Calculated properties

compound & symmetry & system & functional & remark & result & observed \\
\hline
GaAl₅N₆ & P31m, #157 & neutral Ga antisite on the N site (site 1 of 3), supercell of 36 atoms & PBE & doubtful & maximum local spin moment 0.541 Bohr magnetons & - \\
B11 TiCu(100) slab & - & film thickness 9.4 Å & SCAN & doubtful: it includes the strain energy of another functional's geometry & surface formation energy 2.29 J/m² & - \\
shandite Rh₃Sn₂S₂ & - & - & r2SCAN+rVV10 & - & DOS within ~0.4 eV of EF 0.446 states/eV per atom & - \\
BiSb₃STeSe₄ & Cm, #8 & - & PBE+D3(BJ) & doubtful: the gap is so narrow that the bands may be inverted & me* 0.14 m_e & - \\
trigonal tellurium(0001) slab & P3₁21, #152 & film thickness 11.9 Å & r2SCAN & doubtful: it includes the strain energy of another functional's geometry & surface formation energy 0.43 J/m² & - \\
In₂TeSe & R3m, #160 & sheet, number of layers: 2 & r2SCAN+D3(BJ) & - & directional harmonic mean hole mass ⟨1/mh*⟩⁻¹ 2.252 m_e & - \\
HfNi₅ & F-43m, #216 & Ni-site Pt (6-fold site), 1-in-20 replacement & PBE & - & cell parameter a 6.728 angstrom; average distance from the impurity site to the 6 nearest atoms 2.457 angstrom; relative variation of the volume per atom 2.252 % & - \\
rock-salt NaF & Fm-3m & - & PBE & - & polycrystalline longitudinal sound velocity 5.614 km s⁻¹; isotropic aggregate VS 3.304 km s⁻¹; Debye temperature from elastic wave velocities 464.4 K & longitudinal speed of sound = 5.67 km/s (298 K), transverse speed of sound = 3.34 km/s (rock salt, polycrystal), Debye temperature = 492 K (NaCl structure, from elastic constants, near 0 K) \\
LaErO₃(11-20) slab & P3m1, #156 & film thickness 3.8 Å & PBE & - & average nearest-neighbor distance ⟨dNN⟩ 2.171 angstrom; z_max − z_min of the slab's atomic positions 2.508 angstrom; minimum distance between any two atoms 2.133 angstrom & - \\
CdMnBr₃Cl & - & sheet & PBE & - & magnetic moment 0.83 μ_B/atom & - \\
LaNi2Ge2 & I4/mmm & - & PW91 & - & DOS within ~0.2 eV of EF 0.781 states/eV per atom & - \\
MoN & P63/mmc & - & r2SCAN & - & V/N 10.0 A^3/atom & MoN (P63mc): volume = 10.01 Å³/atom (diffraction) \\
C49-titanium disilicide & - & - & PBE & doubtful: it includes the strain energy of another functional's geometry & ΔEf -0.56 eV atom⁻¹ & TiSi2 (Fddd): formation enthalpy = -170.9 kJ/mol, or -0.5904 eV/atom (powder, high-temperature calorimetry) \\
CaGa₂(10-10) slab & P6₃/mmc, #194 & film thickness 3.8 Å & PET-OMat-S (machine-learned potential) & - & surface formation energy 0.88 J/m² & - \\
hexagonal Na3Bi & P63/mmc & neutral Bi interstitial, 24-atom cell, Bi-rich & r2SCAN & doubtful: the cell, or its vacuum, may be too small for this result & formation energy E_f 0.61 eV & - \\
rock-salt yttrium antimonide & Fm-3m, #225 & - & PBEsol & - & DOS within ~0.4 eV of EF 0.164 states/eV per atom & - \\
GaAl₂PAs₂(11-20) slab & P3m1, #156 & film thickness 5.9 Å & r2SCAN & - & E_vac − E_CBM 5.02 eV & - \\
Zr2VN3 & P-3m1 & - & PBEsol & doubtful & DOS within ~0.2 eV of EF 0.500 states/eV per atom; Voigt–Reuss–Hill shear modulus 157.0 GPa; Hill Young's modulus EH 396.4 GPa; elastic stiffness coefficient c11 463.0 GPa; elastic stiffness coefficient c12 153.0 GPa; elastic stiffness coefficient c13 207.1 GPa & - \\
CdZn₃S₃Te & Pmm2, #25 & - & PBE & - & cell parameter a 4.066 angstrom; cell parameter along the b axis 4.067 angstrom; unit cell dimension c 11.51 angstrom; mass density 4.646 g cm⁻³; average nearest-neighbor distance ⟨dNN⟩ 2.446 angstrom; mean nearest-neighbour (NN) distance of sulfur for a coordination number of 4 2.453 angstrom & - \\
Mo & Im-3m & (111) surface, 10.0 Å film & PBE & - & surface formation energy 3.03 J/m² & Mo (Im-3m): mean surface energy = 2.6 J/m² \\
Ta₂Nb₂Mo₂C₃(001) slab & C2/m, #12 & film thickness 20.9 Å & PBEsol & - & surface formation energy 2.58 J/m² & - \\
ScIn₂AlN₄ & Pmm2, #25 & - & PBE & - & V/N 11.6 A^3/atom & - \\
hcp nickel & - & - & PBEsol & - & DOS within ~0.4 eV of EF 1.663 states/eV per atom; spin polarisation near the Fermi level -68.68 %; maximum local spin moment 0.652 Bohr magnetons & Ni (Fm-3m): ordered moment = 0.6 μB (for Ni, reduced to saturation at 0 K) \\
LaScTe(100) slab & P4/nmm, #129 & film thickness 6.7 Å & r2SCAN & - & surface formation energy 0.88 J/m² & - \\
AlBN₂ & P-4m2, #115 & - & rev-vdW-DF2 & - & V/N 8.2 A^3/atom & - \\
MoReS₂Te₂ & Imm2, #44 & Te-site As (next to 1 Mo and 2 Re), 1-in-8 replacement & r2SCAN & - & cell parameter a 6.991 angstrom; cell parameter along the b axis 7.354 angstrom; unit cell dimension c 10.27 angstrom; average distance from the impurity site to the 3 nearest atoms 2.640 angstrom; relative variation of the volume per atom -0.824 % & - \\
AlGaSbAs & Pmm2 & - & PET-OMat-S (machine-learned potential) & - & V/N 26.8 A^3/atom & - \\
MgV₂O₆ (magnesium metavanadate) & C2/m, #12 & - & PBE & - & V/N 13.8 A^3/atom & volume = 11.28 Å³/atom (diffraction) \\
TiGe₂O₆(001) slab & C2, #5 & film thickness 17.3 Å & PBEsol & - & average nearest-neighbor distance ⟨dNN⟩ 1.748 angstrom; z_max − z_min of the slab's atomic positions 15.04 angstrom; minimum distance between any two atoms 1.723 angstrom & - \\
AlNbO4 & Pnc2 & (010) surface, 6.9 Å film & r2SCAN & doubtful: it includes the strain energy of another functional's geometry & surface formation energy 1.94 J/m² & - \\
In4GaPAs4 & I-4m2 & - & AM05 & without LO-TO splitting & top zone-centre optical mode 309 cm⁻¹ & - \\
W₂B (ditungsten boride) & I4/mcm, #140 & (101) surface, film thickness 3.6 Å & LDA & - & computed band gap 0.00 eV & bulk W2B (I4/mcm): band gap = 0 eV (a metal, no gap) \\